{"compound": "Pb2HfSnO6", "space_group": "I4/m", "method": "PBEsol", "remark": "doubtful: it includes the strain energy of another functional's geometry", "formation energy [eV/atom]": -2.1}
{"compound": "Ca2AlSb", "space_group": "Amm2", "method": "LAK", "volume [Å³/atom]": 29}
{"compound": "MnZn3", "space_group": "P63/mmc", "method": "PBE", "volume [Å³/atom]": 14, "experiment": "MnZn3 (Pm-3m): volume = 14.38 Å³/atom (diffraction)"}
{"compound": "LaNaO2", "space_group": "R-3m", "system": "external pressure of 10 GPa", "method": "PBEsol", "computed smallest direct gap [eV]": 2.482}
{"compound": "ordered Ba0.5Sr0.5TiO3", "space_group": "I4mm", "system": "+4.5% strain along [100], no Poisson relaxation", "method": "PBEsol", "remark": "without LO-TO splitting", "highest zone-center phonon frequency [cm-1]": 752}
{"compound": "NbMoTe4", "system": "nanosheet", "method": "r2SCAN", "remark": "doubtful: it includes the strain energy of another functional's geometry", "formation energy [eV/atom]": -0.4}
{"compound": "rhombohedral Sb", "system": "+2.4% equibiaxial strain in (0001)", "method": "revPBE", "remark": "doubtful", "density of states within about 0.2 eV of the Fermi level [states/eV per atom]": 0.062}
{"compound": "MoSTe", "space_group": "P-3m1", "system": "+0.8% biaxial strain in the (0001) plane", "method": "SevenNet-l3i5+D3(BJ) (machine-learned potential)", "volume [Å³/atom]": 21}
{"compound": "ZnAl2O4 spinel", "system": "-1.2% equibiaxial strain in (001)", "method": "r2SCAN", "volume [Å³/atom]": 9, "experiment": "unstrained ZnAl2O4 (Fd-3m): volume = 9.44 Å³/atom (diffraction)"}
{"compound": "Cd2Zn3O5", "space_group": "R3m", "system": "+1.5% biaxial strain in the (10-10) plane", "method": "PBE", "energy relative to the unstrained cell [meV/atom]": 2.892, "mean in-plane stress, positive in tension [GPa]": 2.255}
{"compound": "Ga2AlAs3", "space_group": "Cm", "system": "uniaxial strain ε = -1% along [100]", "method": "MACE-MPA-0 (machine-learned potential)", "volume [Å³/atom]": 23}
{"compound": "ordered Sr0.5Ba0.5O", "space_group": "R-3m", "system": "external pressure of 4 GPa", "method": "PBE", "volume [Å³/atom]": 19}
{"compound": "ordered Hf0.5Ti0.5VO4", "space_group": "Cmm2", "system": "uniaxial strain ε = -1.2% along [100]", "method": "PBE", "lattice constant a [Å]": 6.447, "lattice constant b [Å]": 6.656, "lattice constant c [Å]": 6.088, "density [g/cm³]": 5.800, "mean distance to the nearest neighbour [Å]": 1.888, "shortest distance from V to its first shell of neighbours [Å]": 1.790}
{"compound": "Sn2PbSi", "space_group": "R3m", "method": "PBE", "volume [Å³/atom]": 34}
{"compound": "TaC", "space_group": "P6_3/mmc", "system": "hexagonal wurtzite as starting point", "method": "revPBE", "bulk modulus [GPa]": 254, "experiment": "TaC (rock salt, Fm-3m): bulk modulus = 283 GPa (single crystal, from measured single-crystal elastic constants)"}
{"compound": "TeMoO6", "space_group": "P4/mmm", "system": "external pressure of 2.5 GPa", "method": "r2SCAN", "lattice constant a [Å]": 3.758, "lattice constant c [Å]": 7.510, "density [g/cm³]": 5.003, "mean distance to the nearest neighbour [Å]": 1.877, "mean distance from the Te site to its 6 nearest neighbours [Å]": 1.877}
{"compound": "ScV2N2I", "space_group": "P-6m2", "method": "PET-OMat-S (machine-learned potential)", "bulk modulus [GPa]": 112}
{"compound": "Na3InF6", "space_group": "Fm-3m", "method": "MACE-MPA-0 (machine-learned potential)", "volume [Å³/atom]": 16}
{"compound": "theta-Al2O3", "method": "TPSS", "computed smallest direct gap [eV]": 4.820, "experiment": "Al2O3 (corundum, R-3c): band gap = 9.1 eV (300 K, normal-incidence specular reflectance)"}
{"compound": "WPt2Se6", "system": "nanosheet, lattice fixed to that of WPt2S6", "method": "RPBE", "remark": "doubtful: the average over energy may be far from the value at the Fermi level itself, and can even change the other way", "density of states within about 0.2 eV of the Fermi level [states/eV per atom]": 0.652}
{"compound": "V4Hf2C5", "space_group": "R-3m", "method": "PBEsol", "density [g/cm³]": 8.364, "mean distance to the nearest neighbour [Å]": 2.041, "lattice constant a [Å]": 3.298, "lattice constant c [Å]": 39.26, "mean distance from the V site to its 4 nearest neighbours [Å]": 1.978}
{"compound": "orthorhombic Co2Si", "system": "spins antiparallel between neighbouring (010) planes", "method": "PBE", "density of states within about 0.4 eV of the Fermi level [states/eV per atom]": 1.038, "largest spin moment on one atom [μB]": 0.000, "energy relative to the ferromagnetic start [meV per Co atom]": 5.46}
{"compound": "ordered In0.25Al0.75Sb0.25As0.75", "space_group": "Cm", "method": "PBEsol", "formation energy [eV/atom]": -0.3}
{"compound": "CoNi3O4", "space_group": "Cmmm", "system": "uniaxial strain ε = +2% along [001]", "method": "rigid-ion Morse (force field)", "volume [Å³/atom]": 9}
{"compound": "MgZn2O3", "space_group": "P3m1", "method": "PBE", "computed smallest direct gap [eV]": 1.159, "experiment": "MgZn2O3 (alloy, P63mc): band gap = 3.99 eV (film, optical transmission)"}
{"compound": "CaNi2SiO6", "space_group": "Cc", "method": "PBE+U", "volume [Å³/atom]": 11}
{"compound": "NbSiC2", "space_group": "P3m1", "method": "PBE", "formation energy [eV/atom]": 0.1}
{"compound": "TiSnS4", "space_group": "I-4", "system": "uniaxial strain ε = +1.5% along [001]", "method": "LDA", "remark": "doubtful", "static dielectric constant": 14}
{"compound": "ZnSe", "space_group": "F-43m", "system": "lattice fixed to that of ZnS", "method": "PBE", "mean distance to the nearest neighbour [Å]": 2.359, "mean distance from the Se site to its 4 nearest neighbours [Å]": 2.359}
{"compound": "Al3As3N8", "space_group": "Pm", "method": "PET-OMat-S (machine-learned potential)", "formation energy [eV/atom]": -0.2}
{"compound": "Ni3Sn4", "space_group": "C2/m", "method": "PBE", "density of states within about 0.2 eV of the Fermi level [states/eV per atom]": 0.438}
{"compound": "ordered In0.5Al0.5P", "space_group": "P3m1", "system": "+2% equibiaxial strain in (11-20)", "method": "PBEsol", "lattice constant a [Å]": 4.046, "lattice constant c [Å]": 6.718, "density [g/cm³]": 3.613, "mean distance to the nearest neighbour [Å]": 2.434, "shortest distance from Al to its first shell of neighbours [Å]": 2.396, "longest distance from Al to its first shell of neighbours [Å]": 2.453}